Computed values

| formula | symmetry | experimental value | theory | bulk modulus B [GPa] |
|---|---|---|---|---|
| monoclinic B1 Be1 H4 | C2/m | - | r²SCAN | 13 |
| tetragonal strontium titanium vanadium nitride (Sr₄Ti₃VN₈) | P4mm | - | r²SCAN | 131 |
| orthorhombic AgAlO₂ | - | - | r²SCAN | 122 |
| trigonal CrFeAl intermetallic | P3m1 | - | r²SCAN | 74 |
| orthorhombic cobalt nickel silicide (CoNi₅Si₃) | Pnma | - | r²SCAN | 213 |
| orthorhombic chromium molybdenum oxide (CrMo₂O₆) | Pnnm | - | r2SCAN+U | 237 |
| tetragonal Ca4 P2 Te1 | I-42d | - | r²SCAN | 46 |
| MgFe2O4 | R-3m | MgFe2O4 (inverse spinel, Fd-3m): bulk modulus 182 GPa (powder) | r²SCAN | 106 |
| tetragonal Hf₃Zn₂ intermetallic | I4/mmm | - | r²SCAN | 120 |
| cubic WMn intermetallic | Pm-3m | - | r²SCAN | 205 |
| orthorhombic titanium tungsten boride (TiWB₂) | Amm2 | - | r²SCAN | 295 |
| tetragonal yttrium cobalt silicide (YCoSi) | P4/nmm | - | r²SCAN | 96 |
| tetragonal manganese gallium oxide (Mn₅Ga₂O₈) | I-42m | - | r2SCAN+U | 87 |
| tetragonal WRe₃ intermetallic | P4₂/mmc | - | r²SCAN | 366 |
| rhombohedral Bi2 Po1 Sb2 Se2 | R-3m | - | r2SCAN+D4 | 34 |
| rhombohedral scandium gallium aluminum oxide (ScGa₂AlO₆) | R3 | - | r²SCAN | 219 |
| AgCuZr2N2S2 | Pm | - | r²SCAN | 109 |
| cubic Be4 P4 Si1 | P-43m | - | r²SCAN | 104 |
| orthorhombic iron nickel germanide (FeNi₂Ge₃) | Pnma | - | r²SCAN | 137 |
| orthorhombic B3 F1 Li2 N2 O2 | Cmc2₁ | - | r²SCAN | 192 |
| tetragonal TaAu₂ intermetallic | I4/mmm | - | r²SCAN | 177 |
| rhombohedral Ti₄Mo₂Fe₇ intermetallic | R-3m | - | r²SCAN | 156 |
| trigonal Li₄TlInBi₂ intermetallic | P-3m1 | - | r2SCAN+rVV10 | 33 |
| tetragonal cobalt palladium germanide (CoPdGe) | P4/nmm | - | r²SCAN | 162 |